Simulation summary

Within DFT (r2SCAN), SrSiO3 (space group Pm-3m, #221) (ε_[110] = +3%, uniaxial) is found to have a volumetric mass density of 5.433 g/cm^3, an average distance from each atom to its closest neighbor of 1.985 Å, a d_min(Sr–first shell) of 2.592 Å, a maximum first-shell Sr–neighbour separation r_max of 2.667 Å and a mean strain normal to the load axis of -0.553 %. Experimentally, unstrained SrSiO3 (monoclinic, C2/c) has a density of 3.65 g/cm³.

Within DFT (r2SCAN), MgGeN2 (space group I-42d, #122) (at 3 gigapascals) is found to have a theoretical min. direct gap of 3.285 eV. When MgGeN2 (Pna21) is measured, the band gap is 4.28 eV (film, optical transmittance).

Within hybrid DFT (HSE06), CuLaOS (space group P4/nmm, #129) is found to have a ΔE_f of -2.2 eV/atom.

Within DFT (r2SCAN), Nb6SbAl (space group Pm-3, #200) is found to have a mean atomic volume of 18 Å³/atom.

AgCd2AlS4 (space group I-42m) was studied in PET-OMat-S+D3(BJ) (machine-learned potential) (remark: without LO-TO splitting), where its highest optical phonon frequency at Γ equals 431 cm⁻¹.

Within HSE12s, Cu2MgBaP2 (space group P-3m1, #164) is found to have an elastic constant C44 of 38.69 GPa, a VRH Poisson's ratio of 0.273, a polycrystalline longitudinal elastic wave velocity v_l of 4.964 km/s, a transverse acoustic velocity v_T in polycrystalline form of 2.775 km/s and a θ_D from the mean sound velocity of 345.1 K.

Within hybrid DFT (HSE06), NbTi2ZrN4 (space group R3m, #160) (with the lattice vectors of ZrTi2VN4) is found to have a theoretical band gap of 0.0 eV.

Ru2WNbTa2 (space group Cmmm, #65) (ε_[001] = +3%, uniaxial) was studied in DFT (r2SCAN), where its DOS within ~0.2 eV of E_F equals 0.617 states/eV per atom, its strain energy per atom equals 10.68 meV per atom and its uniaxial stress (tension positive) equals 7.097 GPa.

Within DFT (r2SCAN), NbPt3 (space group I4/mmm) is found to have a DOS within ~0.2 eV of E_F of 0.477 states/eV per atom, an average band velocity magnitude at E_F of 4.930 10⁵ m/s, a directionally averaged bare plasma frequency of 4.677 eV, a Drude plasma frequency for light polarized in the basal plane of 4.587 eV, a Drude plasma energy ħω_p along the c axis of 4.852 eV and a direction-averaged resistivity scaling figure of merit (ρ_0λ) of 12.57 10⁻¹⁶ Ω m².

Within DFT-PBEsol, CuAg7 (space group Fm-3m, #225) (with the lattice vectors of Pt7Cu) is found to have a theoretical band gap of 0.0 eV.

Within hybrid DFT (HSE06), In2Pd (space group I4/mcm, #140) is found to have a softest optical mode frequency at q = 0 (negative if unstable) of 77.62 cm⁻¹.

Within HISS+SOC, Sc4InN5 (space group I4/m) is found to have a theoretical band gap of 2.5 eV.

Sn2SSe (space group I41/amd) (on the lattice of Pb2SSe) was studied in PET-MAD-S 1.6 (machine-learned potential), where its softest optical mode frequency at q = 0 (negative if unstable) equals -129.5 cm⁻¹.

CdCaSr4O6 (space group C2/m, #12) was studied in DFT-PBEsol, where its bulk modulus K equals 102 GPa.

Within DFT-PBEsol, Al4Ni3Sc (space group Im-3m, #229) is found to have a mean atomic volume of 14 Å³/atom.

MgHg2Se2Te (space group Immm, #71) was studied in DFT-PBEsol, where its θ_D from the mean sound velocity equals 179.0 K.

Within r2SCAN+D3(BJ), Bi2Sb2SSeTe4 (space group Cm, #8) (ε_[001] = -2%, uniaxial) is found to have a mean atomic volume of 31 Å³/atom.

WTiK2N4 (space group I-4, #82) was studied in MACE-MPA-0 (machine-learned potential), where its ΔE_f equals -0.9 eV/atom.

Within WC, V2LaBaO5 (space group P4/mmm, #123) is found to have a DOS within ~0.2 eV of E_F of 0.790 states/eV per atom, a spin polarization P close to the Fermi level of 68.56 % and a maximum local spin moment of 1.393 μ_B.

Within DFT-PBEsol, Be2Zn3S4Te (space group R3m) is found to have a softest optical mode frequency at q = 0 (negative if unstable) of 48.27 cm⁻¹, a mean clamped-ion dielectric constant of 6.290, a Tr(κ_L)/3 at 300 K of 20.83 W/(m K), a phonon thermal conductivity κ_ph in the plane normal to c at 300 K of 23.43 W/(m K), an orientation-averaged phonon thermal conductivity at 300 K for isotopically pure material of 22.69 W/(m K) and a directionally averaged long-wavelength refractive index of 2.508.

Within hybrid DFT (HSE06), SrCaNi2Zn (space group Imm2) is found to have a ΔE_f of -0.1 eV/atom.

RbGdO2 (space group R-3m, #166) was studied in hybrid DFT (HSE06), where its magnetic moment per atom equals 1.8 μB/atom.

Within DFT (r2SCAN), LiHf2N3 (space group P-3m1) is found to have an orientationally averaged effective hole mass (harmonic average) of 0.770 m_e.

Within rMS-RPBEl, Ti2ZrHfAs2 (space group I4mm, #107) is found to have a DOS within ~0.2 eV of E_F of 0.495 states/eV per atom.

GaMoB4 (space group Immm, #71) was studied in DFT-PBEsol, where its volumetric mass density equals 6.511 g/cm^3, its average distance from each atom to its closest neighbor equals 1.945 Å, its length of lattice vector a equals 2.970 Å, its b-axis lattice constant equals 5.235 Å, its c equals 6.853 Å and its average distance from the Ga site to its 12 nearest neighbors equals 2.429 Å.

Within GW (G₀W₀@HSE06), ZnCsRbO2 (space group I4mm, #107) is found to have a theoretical min. direct gap of 4.374 eV.

Cu2NiW (space group P4mm, #99) was studied in DFT-PBEsol, where its theoretical band gap equals 0.0 eV.

P2Se5 (space group Fdd2) was studied in DFT-PBEsol (remark: without LO-TO splitting), where its highest optical phonon frequency at Γ equals 380 cm⁻¹.

MoZrTe4 (space group Pmmn, #59) was studied in vdW-DF2 (remark: doubtful: it includes the strain energy of another functional's geometry), where its ΔE_f equals -0.3 eV/atom.

Within DFT (r2SCAN), InNi2Mg (space group P6_3/mmc, #194) is found to have a DOS within ~0.2 eV of E_F of 0.593 states/eV per atom.

Within DFT-PBEsol, InAu2CaS4 (space group I-42m, #121) is found to have a DOS within ~0.2 eV of E_F of 0.147 states/eV per atom.

Within DFT-PBEsol, InMg2NaSe3S (space group Cm, #8) is found to have a bulk modulus K of 40 GPa.